{"formula": "WTi5C3N3", "sg": "P4mm", "case": "on the lattice of HfTi5C3N3", "xc": "HSE06", "calculated E_g [eV]": 0.00}
{"formula": "LaV2CoIr", "sg": "No. 63", "xc": "MACE-MPA-0 (machine-learned potential)", "remark": "doubtful: it relaxed to a cell whose proportions differ from the given one's by over 8%", "formation energy [eV/atom]": -0.27}
{"formula": "Sr5CaAg4Zn2", "sg": "C2/m", "xc": "r2SCAN", "lowest ω_opt(Γ) (< 0 if imaginary) [cm-1]": 33.42}
{"formula": "ordered Ga0.2Al0.8As0.2Sb0.8", "sg": "No. 160", "case": "+1.5% (0001) biaxial strain", "xc": "r2SCAN", "strain-induced change in total energy [meV/atom]": 4.747, "avg. in-plane stress (+ = tension) [GPa]": 1.760}
{"formula": "WIr2Ni", "sg": "No. 123", "xc": "r²SCAN+rVV10", "formation energy [eV/atom]": -0.13}
{"formula": "Cd2GeSiBi4", "sg": "I-4", "case": "at 3 GPa", "xc": "PBEsol", "remark": "without LO-TO splitting", "highest phonon wavenumber at q = 0 (without LO–TO splitting) [cm-1]": 310}
{"formula": "thortveitite (Sc2Si2O7)", "sg": "C2/m", "case": "-3% biaxial strain in the (100) plane", "xc": "DD-RSH-CAM", "calculated E_g [eV]": 8.68}
{"formula": "K3RbMgAs2", "sg": "R3m", "xc": "MN15-L", "calculated smallest direct gap [eV]": 0.486}
{"formula": "La6Te4SO", "sg": "C2/m", "case": "at 4 GPa", "xc": "PET-MAD-S 1.6 (machine-learned potential)", "atomic volume [Å³ per atom]": 27.8}
{"formula": "Ga2AlAs3", "sg": "No. 20", "xc": "PBEsol", "bulk modulus B [GPa]": 70}
{"formula": "V4CuZn", "sg": "No. 123", "xc": "HSE06", "density of states within about 0.2 eV of the Fermi energy [states/eV per atom]": 0.481}
{"formula": "AlTlBi2", "sg": "No. 122", "xc": "PBEsol", "lowest ω_opt(Γ) (< 0 if imaginary) [cm-1]": 12.97}
{"formula": "Ti2MoAl3", "sg": "No. 65", "xc": "PET-MAD-S 1.6 (machine-learned potential)", "formation energy [eV/atom]": -0.38}
{"formula": "ThCr2Si2-type SrCo2Si2", "case": "-0.5% (001) biaxial strain", "xc": "SOGGA", "density of states within about 0.2 eV of the Fermi energy [states/eV per atom]": 0.427, "strain-induced change in total energy [meV/atom]": 0.532, "avg. in-plane stress (+ = tension) [GPa]": -1.108}
{"formula": "WMoO4", "sg": "Cmmm", "case": "-2.25% uniaxial strain along [001]", "xc": "PBEsol", "remark": "doubtful", "strain-induced change in total energy [meV/atom]": 7.554}
{"formula": "ordered CsSr0.5Ca0.5IBr2", "sg": "No. 139", "xc": "r2SCAN", "remark": "without LO-TO splitting", "highest phonon wavenumber at q = 0 (without LO–TO splitting) [cm-1]": 208}
{"formula": "Cs2MgH4", "sg": "No. 139", "case": "under uniaxial strain of +0.8% in the [100] direction", "xc": "DD-RSH-CAM", "calculated E_g [eV]": 5.15}
{"formula": "CdHg6S7", "sg": "No. 160", "xc": "r²SCAN+rVV10+SOC", "remark": "doubtful: it includes the strain energy of another functional's geometry", "formation energy [eV/atom]": -0.35}
{"formula": "Ca3AlGa2Si2NbO14", "sg": "No. 5", "xc": "PBEsol", "isotropic shear modulus μ (Hill approximation) [GPa]": 38.46, "E_Hill [GPa]": 103.0, "ω_max(Γ) of the simulation cell [cm-1]": 973.8, "alloy formation enthalpy from the P321 parent compounds Ca3Al3Si2NbO14 and Ca3Ga3Si2NbO14 [meV/atom]": 0.397, "Poisson's ratio (Hill)": 0.340, "longitudinal sound speed in the polycrystalline material [km s⁻¹]": 6.335}
{"formula": "Ga3PAsSb", "sg": "Cm", "xc": "PBEsol", "Debye temperature from elastic wave velocities [K]": 317.5}
{"formula": "YCuOS", "sg": "P4/nmm", "case": "at 5 GPa", "xc": "WC", "calculated E_g [eV]": 1.96}
{"formula": "Sr8Pt2PdAu", "sg": "No. 2", "xc": "r2SCAN", "longitudinal sound speed in the polycrystalline material [km s⁻¹]": 2.426, "shear sound speed (polycrystalline) [km s⁻¹]": 1.251, "Debye temperature from elastic wave velocities [K]": 121.8}
{"formula": "ScAl3O6", "sg": "No. 187", "xc": "SCAN+rVV10", "m_e* [m_0]": 0.67}
{"formula": "BaAg3Si", "sg": "No. 160", "xc": "r²SCAN+SOC", "formation energy [eV/atom]": -0.18}
{"formula": "AcAgOSe", "sg": "No. 129", "xc": "r2SCAN", "atomic volume [Å³ per atom]": 21.4}
{"formula": "ordered Mg0.5Zn0.5O", "sg": "No. 160", "case": "under uniaxial strain of -3% in the [11-20] direction", "experiment": "Mg0.5Zn0.5O (alloy): band gap 4.5 eV (film, metastable solid solution)", "xc": "r2SCAN", "calculated E_g [eV]": 2.15}
{"formula": "yttrium orthoniobate", "sg": "No. 36", "experiment": "YNbO4 (C2/c): volume 12.22 Å³/atom (diffraction)", "xc": "HSE06", "atomic volume [Å³ per atom]": 13.1}
{"formula": "Ti2Ni", "sg": "No. 140", "xc": "SCAN+rVV10", "density of states within about 0.2 eV of the Fermi energy [states/eV per atom]": 1.370}
{"formula": "Mg2Cd5Te7", "sg": "No. 44", "xc": "PET-OMat-S (machine-learned potential)", "bulk modulus B [GPa]": 35}
{"formula": "IrZn2Ge", "sg": "No. 194", "xc": "SevenNet-l3i5 (machine-learned potential)", "atomic volume [Å³ per atom]": 15.7}
{"formula": "Ba2CdO3", "sg": "No. 15", "case": "using the Ba2ZnO3 cell parameters", "xc": "r2SCAN", "remark": "without LO-TO splitting", "highest phonon wavenumber at q = 0 (without LO–TO splitting) [cm-1]": 648}
{"formula": "LiYAg2P2", "sg": "No. 164", "xc": "PBEsol", "atomic volume [Å³ per atom]": 16.9}